Computed values

Calculations on hexagonal V3Tc4B3 [P63mc] with r2SCAN yield a magnetic moment of 0.00 μB per atom.
Calculations on monoclinic Li7Sn3 [P21/m] with r2SCAN yield a magnetic moment of 0.00 μB per atom.
With r2SCAN, we obtain for tetragonal SrRh4BiAs2 [P4/mmm] a magnetic moment of 0.00 μB per atom.
With r2SCAN, we obtain for Ta2TcRu [Fm-3m] a magnetic moment of 0.00 μB per atom.
Calculations on orthorhombic magnesium indium sulfide (MgIn2S4) [Imma] with r2SCAN yield a magnetic moment of 0.00 μB per atom.
With r2SCAN+rVV10, we obtain for tetragonal rubidium tribromide (RbBr3) [P4/mmm] a magnetic moment of 0.00 μB per atom.
With r2SCAN+U, we obtain for triclinic Ti8O11 [P1] (remark: the magnetic order is undecided) a magnetic moment of 0.00 μB per atom.
With r2SCAN+U, we obtain for monoclinic Cs2FeSiO4 [Pc] a magnetic moment of 0.00 μB per atom.
With r2SCAN+U+rVV10, we obtain for tetragonal CsCoCl4 [P4/mmm] a magnetic moment of 0.33 μB per atom.
Calculations on orthorhombic Zr2Mn4BeN2 [Ama2] with r2SCAN+rVV10 yield a magnetic moment of 0.05 μB per atom.
With r2SCAN, we obtain for triclinic Al2Cr2S5 [P1] a magnetic moment of 0.00 μB per atom.
With r2SCAN, we obtain for tetragonal MnCoSb [P4/nmm] a magnetic moment of 1.69 μB per atom. In the lab, MnCoSb (Fm-3m) shows a saturation moment per atom of 1.333 μB (magnetization).
With r2SCAN+rVV10, we obtain for monoclinic Cr(NH3)2F3 [C2/m] a magnetic moment of 0.00 μB per atom.
Calculations on rhombohedral GeI3 [R-3] with rev-vdW-DF2 yield a magnetic moment of 0.00 μB per atom.
Calculations on Zr2Ti2As3 [I213] with r2SCAN (remark: the magnetic order is undecided) yield a magnetic moment of 0.05 μB per atom.
With r2SCAN+rVV10, we obtain for tetragonal BaCdI4 [I41/a] a magnetic moment of 0.00 μB per atom.